Simulation summary

| compound | space group | case | measured | method | remark | result |
|---|---|---|---|---|---|---|
| YPS4 (yttrium thiophosphate) | No. 14 | - | - | r²SCAN+rVV10 | - | net spin moment 0.00 μB per atom |
| LaRh2Ga2 | No. 129 | - | - | r2SCAN | - | atomic volume 18.9 Å3/atom |
| SrNb2O5 | No. 119 | - | - | r2SCAN | - | computed band-gap energy 0.00 eV |
| Cu2Se3 | No. 11 | - | - | HSE06+D3 | - | net spin moment 0.00 μB per atom |
| In4As2Se3 | Cc | - | - | r²SCAN+rVV10 | - | volumetric mass density 5.39 g cm⁻³; decomposition energy (negative if stable) 11 meV atom⁻¹; cohesive energy (E_coh) 3.28 eV/atom |
| SnV2O5 | No. 194 | - | - | r²SCAN+U+rVV10 | - | computed band-gap energy 0.00 eV |
| Co3Cu5Be2 | P4/mmm | - | - | r2SCAN | - | largest atom-resolved magnetic moment 1.58 μ_B; saturation magnetisation μ_0M_s 0.01 T; magnitude of the spin polarisation of the Fermi-level density of states 15 %; energy gain of the FM state over the most stable alternative spin configuration -15.5 meV per magnetic atom |
| Zn3GaN3 | No. 36 | - | - | r2SCAN | - | net spin moment 0.00 μB per atom |
| CuAl2-type dichromium boride | - | (101) surface, spin polarisation off | - | r2SCAN | - | surface formation energy 3.67 J m-2 |
| B2S3 | I213 | - | - | r2SCAN | - | optical dielectric constant calculated with r2SCAN 1.80 |
| SrSnAs | No. 129 | - | - | r2SCAN | - | net spin moment 0.00 μB per atom |
| CaLaO2 | No. 164 | - | - | r2SCAN | - | volumetric mass density 5.66 g cm⁻³; decomposition energy (negative if stable) 35 meV atom⁻¹; cohesive energy (E_coh) 6.03 eV/atom; Fermi-level density of states 0.26 per eV per atom |
| Cs6O(NO3)(N3)3 | No. 167 | (12-32) surface | - | r²SCAN+rVV10 | perhaps lowered by a distortion | surface formation energy 0.21 J m-2 |
| pyrochlore Cd2Ru2O7 | - | - | - | r2SCAN | - | atomic volume 11.8 Å3/atom |
| orthorhombic perovskite magnesium metagermanate | - | - | MgGeO3 (Pbca): optical gap = 5.68 eV (polycrystal, 295 K, diffuse reflectance) | HSE06 | - | computed band-gap energy 4.99 eV |
| CuZr2O5 | No. 2 | - | - | r2SCAN | - | largest atom-resolved magnetic moment 0.61 μ_B; saturation magnetisation μ_0M_s 0.00 T; energy gain of the FM state over the most stable alternative spin configuration -59.8 meV per magnetic atom |